First-principles data

At the DFT-PBEsol level, In3P2As (Cm) (Cm order with 50% unlike pairs) shows an atomic volume of 26.2 Å3/atom.
At the CHGNet 0.3.0 (machine-learned potential) level, a freestanding sheet of ordered MoS0.5Se1.5 (+2.25% biaxial strain in its plane) shows a strain energy per atom of 12.40 meV atom⁻¹ and an average in-plane stress σ2D (+ tensile, − compressive) of 2.644 N/m.
At the revTPSS level, rutile germania (P42/mnm) (+1% biaxial strain in the (001) plane) shows a calculated minimum direct energy gap of 1.782 eV. Measurements on unstrained GeO2 (rutile, P42/mnm) find a band gap of 4.68 eV.
At the PET-OMAD-S (machine-learned potential) level, C2Si3 (Imm2) shows an atomic volume of 12.0 Å3/atom.
At the PBE+U level, SrNdCoO4 (Cmcm) shows a formation enthalpy of -2.72 eV per atom.
At the PET-MAD-S 1.6 (machine-learned potential) level, K2PbClF6 (Fm-3m) shows a min. optical phonon freq. at Γ (imag. as negative) of -110.1 cm^-1.
According to DFT-PBE, AuCuPb4Sn4 (C2) has a calculated band gap of 0.00 eV.
According to DFT (r2SCAN), Cd2HgS3 (P3m1) has an atomic volume of 25.7 Å3/atom.
According to PBEsol+SOC, LiNi2Sn (Fm-3m) (-2% biaxial strain in the (110) plane) has a density of states within about 0.2 eV of the Fermi energy of 0.619 states/eV per atom and a mean Fermi velocity ⟨vF⟩ of 5.210 10⁵ m/s.
At the DFT-PBEsol level, MoGa2B2 (Imm2) shows a formation enthalpy of 0.11 eV per atom.
According to PET-MAD-S 1.6 (machine-learned potential), GeSb2Te4 (I-4m2) has a min. optical phonon freq. at Γ (imag. as negative) of -117.7 cm^-1.
According to HSE06@PBE, AgLi3H8N4 (I-4) (+1.5% biaxial strain in the (001) plane) has a calculated minimum direct energy gap of 3.534 eV.
At the DFT-PBE level, CrNiC2O6 (R-3) shows an atomic volume of 9.6 Å3/atom.
According to DFT-PBEsol, WCrO6 (P21) (+5.4% shear strain between [001] and [100]) has an avg. NN distance rNN of 1.714 angstrom, a minimum distance from W to its nearest neighbors of 1.783 angstrom and a longest W–neighbour distance in the first coordination sphere of 2.142 angstrom.
At the DFT-PBEsol level, HfZrTiN3 (P3m1) (+1% biaxial strain in the (0001) plane, other dimensions held) shows a density of states within about 0.2 eV of the Fermi energy of 0.348 states/eV per atom, a strain energy per atom of 4.024 meV atom⁻¹ and a mean in-plane stress (negative in compression) of 6.067 GPa.
At the DFT (r2SCAN) level, cubic double perovskite BYNO shows a min. optical phonon freq. at Γ (imag. as negative) of -78.46 cm^-1.
According to DFT-PBEsol, HgZnSe2 (P3m1) (+1.6% biaxial strain in the (10-10) plane) has an atomic volume of 26.0 Å3/atom.
According to DFT-PBEsol, rock-salt yttrium mononitride (Fm-3m) (-4.5% uniaxial strain along [110], other dimensions held) has a calculated band gap of 0.00 eV. Experimentally, unstrained YN (Fm-3m) has a band gap of 1.5 eV.
According to hybrid DFT (HSE06), ordered Sc0.5Ga0.5N (P-3m1) (on the lattice of ScInN2) has a calculated minimum direct energy gap of 1.936 eV.
At the DFT-PBEsol level, WReO6 (P4/mmm) (at 3 GPa) shows a lattice constant a of 3.772 angstrom, a c-axis length of 7.548 angstrom, a theoretical density of 7.205 g/cm³, an avg. NN distance rNN of 1.879 angstrom and a mean bond length between the Re site and its 6 nearest neighbours of 1.880 angstrom.
At the DFT-PBE level, rubidium tetrafluoroaluminate (P4/mmm) shows a formation enthalpy of -3.33 eV per atom.
According to rev-vdW-DF2, W2SSe2Te (Cm) (+1.2% shear strain between [001] and [010]) has a strain energy per atom of 0.698 meV atom⁻¹ and a shearing stress of 0.875 GPa.
According to PET-MAD-S 1.6 (machine-learned potential), ordered InP0.625Sb0.375 (Pm) has an isotropic shear modulus μ (Hill approximation) of 25.33 GPa, an E_VRH of 65.81 GPa, a Poisson's ratio (Voigt–Reuss–Hill average) of 0.299, an empirical-model Hv of 3.824 GPa, a polycrystalline longitudinal elastic wave velocity vl of 4.140 km/s and a transverse sound velocity vt of the polycrystalline aggregate of 2.216 km/s.
According to DFT-PBEsol, ilmenite-type SnMnO3 (remark: not the ground state) has a theoretical density of 6.149 g/cm³, an avg. NN distance rNN of 2.065 angstrom, a lattice constant a of 5.376 angstrom, a c-axis length of 14.35 angstrom and a mean bond length between the Sn site and its 6 nearest neighbours of 2.097 angstrom. As measured, SnMnO3 (R-3) has a = 5.359, c = 14.505 Å (diffraction).
At the DFT-PBEsol level, a sheet of MoTe2 (+0.8% uniaxial strain in its plane, at right angles to a shortest lattice vector) (remark: without LO-TO splitting) shows a maximum zone-center phonon frequency (no LO-TO splitting) of 295 cm^-1.
At the DFT (r2SCAN) level, rock-salt zirconium mononitride shows a K0 of 264 GPa. In experiments on it, the bulk modulus is 248 GPa.
At the DFT (r2SCAN) level, ordered In0.5Al0.5Sb (P3m1) shows a calculated minimum direct energy gap of 0.839 eV.
According to SevenNet-l3i5+D3(BJ) (machine-learned potential), bulk Janus 3R-MoSSe (+1% uniaxial strain along [11-20]) has a min. optical phonon freq. at Γ (imag. as negative) of 171.5 cm^-1.
At the DFT-PBE level, zinc aluminum selenide (I-4) shows a lattice constant a of 5.627 angstrom, a c-axis length of 10.98 angstrom, a theoretical density of 4.157 g/cm³, an avg. NN distance rNN of 2.434 angstrom, a minimum distance from Al to its nearest neighbors of 2.423 angstrom and a longest Al–neighbour distance in the first coordination sphere of 2.427 angstrom. Measurements on it find a = 5.503, c = 10.9 Å (defect chalcopyrite, 298 K) and a density of 4.37 g/cm³ (direct experimental density, not x-ray).
According to MACE-MPA-0 (machine-learned potential), tetracobalt nitride (Pm-3m) (+3.38% shear strain between [001] and [110]) has a strain energy per atom of 3.469 meV atom⁻¹ and a shearing stress of 3.265 GPa.
At the PBE+U level, NaBaV2O6 (P4/mmm) shows a lattice constant a of 5.484 angstrom and a c-axis length of 3.902 angstrom.
According to rev-vdW-DF2, ordered W0.5Mo0.5Te2 (P-6m2) (remark: without LO-TO splitting) has a maximum zone-center phonon frequency (no LO-TO splitting) of 283 cm^-1.